Computed values

formula & symmetry & system & functional & remark & result & measured \\
\hline
Sc3InGa2N6 & P3m1, trigonal & -2.4% biaxial strain parallel to (0001) & DFT-r2SCAN & - & lowest optical phonon at the zone centre (negative if imaginary) 80.28 cm⁻¹; mean electronic relative permittivity 8.311; long-wavelength refractive index (mean over directions) 2.883 & - \\
ordered W0.5Mo0.5Te2 & P-6m2, hexagonal & (0001) biaxial strain, ε_∥ = +1.5%, ε_⊥ = 0 & GW (G0W0 from PBE) & - & calculated band gap 1.04 eV & - \\
Mn2Co4GaSn & R-3m, rhombohedral & - & DFT (LDA) & - & density of states within about 0.2 eV of the Fermi level 0.485 states/eV per atom; spin polarisation near the Fermi level 58.33 %; largest spin moment on one atom 3.159 μB & - \\
ordered Mg0.1Cd0.1Zn0.8Se & P3m1, trigonal & - & DFT-r2SCAN & - & electron effective mass 0.14 electron masses & - \\
Sr2AlMnO5F & Pmmm, orthorhombic & - & DFT-PBEsol & not the ground state; doubtful & density of states within about 0.2 eV of the Fermi level 0.080 states/eV per atom; spin polarisation near the Fermi level 77.41 % & - \\
cesium tin iodide (CsSnI3) & Pm-3m, cubic & in the unit cell of CsSnBr3 & DFT-PBEsol & - & shear modulus (Hill average) 12.75 GPa; Young's modulus (Hill average) 34.56 GPa; elastic constant C11 89.18 GPa; elastic constant C12 15.19 GPa; elastic constant C44 5.03 GPa; Poisson's ratio (Hill average) 0.355 & - \\
β-TaNO & P21/c & +1% uniaxial strain along [100] & HSE06@PBE & - & calculated band gap 3.32 eV & unstrained TaNO (P21/c): band gap = 2.4 eV (powder, metal-loaded photocatalyst) \\
Ta2NbC3 & Immm, orthorhombic & - & PET-OMAD-S (machine-learned potential) & - & lowest optical phonon at the zone centre (negative if imaginary) 91.06 cm⁻¹ & - \\
ordered Si0.5Sn0.5 & P6_3/mmc, hexagonal & - & LAK & - & formation energy 0.70 eV per atom & - \\
ordered NiGe0.5Si0.5 & P2_1, monoclinic & -2% biaxial strain parallel to (001) & DFT-PBEsol & - & density of states within about 0.2 eV of the Fermi level 0.373 states/eV per atom; energy relative to the unstrained cell 4.288 meV/atom; mean in-plane stress, positive in tension -2.752 GPa & - \\
Co2Pd2SiGe & P3m1 & - & PET-OMat-S (machine-learned potential) & doubtful: it relaxed to a cell whose proportions differ from the given one's by over 8% & elastic constant C44 58.05 GPa & - \\
Ba2TiTaO6 & P4/mmm, tetragonal & shear strain of +3.38% between the [100] and [001] directions & DFT-PBE & - & lowest optical phonon at the zone centre (negative if imaginary) 93.45 cm⁻¹ & - \\
CaLa2TiO6 & P21/c & +1.5% uniaxial strain along [010] & DFT (LDA) & - & energy relative to the unstrained cell 1.374 meV/atom; uniaxial stress, positive in tension 2.259 GPa & - \\
CrMoN2 & R-3m, rhombohedral & - & DFT-r2SCAN & not the ground state & magnetic moment 0.70 μB per atom & - \\
CdPbSe2 & P4/mmm & - & DFT-PBE & - & density of states within about 0.2 eV of the Fermi level 0.168 states/eV per atom & - \\
ScSbSe2Te & R3m, rhombohedral & +1.5% uniaxial strain parallel to [1-100] & MACE-MPA-0+D3(BJ) (machine-learned potential) & - & volume 26.4 Å³ per atom & - \\
SnPb4STe4 & R3m, rhombohedral & - & DFT (LDA) & - & calculated band gap 0.41 eV & - \\
La2YLuO6 & Pm & +1.6% biaxial strain in the (100) plane, other dimensions held & DFT-HSE06 & - & calculated smallest direct gap 5.548 eV & - \\
WZ indium arsenide & - & (0001) biaxial strain, ε_∥ = -3%, ε_⊥ = 0 & GFN1-xTB (tight binding) & - & energy relative to the unstrained cell 19.79 meV/atom; mean in-plane stress, positive in tension -4.016 GPa & - \\
In2Co3Ni3C2 & P-4m2 & - & PET-OMat-S (machine-learned potential) & without LO-TO splitting & highest zone-center phonon 649 cm⁻¹ & - \\
InGaNAs & P3m1, trigonal & - & PW91 & - & calculated band gap 0.00 eV & - \\
NaCoZr2F11 & C2/m & +1% uniaxial strain along [010] & DFT-PBEsol & - & magnetic moment 0.20 μB per atom & - \\
W3GeSi5 & Cm, monoclinic & +1.2% biaxial strain parallel to (001) & DFT-PBEsol & - & longest distance from Si to its first shell of neighbours 2.693 Å; strain normal to the (001) plane -0.571 % & - \\
PbMgSe2 & P3m1 & - & DFT-PBE & - & volume 33.0 Å³ per atom & - \\
Ce2GdO3 & P-3m1 & - & SevenNet-0 (machine-learned potential) & - & lowest optical phonon at the zone centre (negative if imaginary) 89.53 cm⁻¹ & - \\
orthorhombic iron ditelluride & - & - & revPBE & doubtful: it includes the strain energy of another functional's geometry & formation energy -0.14 eV per atom & formation enthalpy = -17.2 kcal/mol (298 K) \\
Zr3WMo2N6 & P3m1 & at 20 GPa & DFT-PBEsol & - & density of states within about 0.4 eV of the Fermi level 0.411 states/eV per atom & - \\
Hf5CN4 & R-3m & -1.5% uniaxial strain along [1-100] & DFT-PBE & - & density of states within about 0.2 eV of the Fermi level 0.300 states/eV per atom; energy relative to the unstrained cell 3.197 meV/atom; uniaxial stress, positive in tension -5.750 GPa & - \\
hexagonal gallium phosphide & - & - & DFT-PBE & without LO-TO splitting & highest zone-center phonon 355 cm⁻¹ & GaP (zinc blende, F-43m): highest zone-centre phonon = 367 cm⁻¹ (Raman spectroscopy) \\
B2 YZn & Pm-3m, cubic & - & PET-OMat-S (machine-learned potential) & - & volume 22.9 Å³ per atom & volume = 22.56 Å³/atom (diffraction) \\
ordered Si0.5Ge2.5N4 & I-4, tetragonal & -2% biaxial strain parallel to (001) & DFT-PBE & - & strain normal to the (001) plane 2.209 % & - \\
Al3PAs2 & Imm2, orthorhombic & - & revPBE+D3(BJ) & - & volume 21.4 Å³ per atom & - \\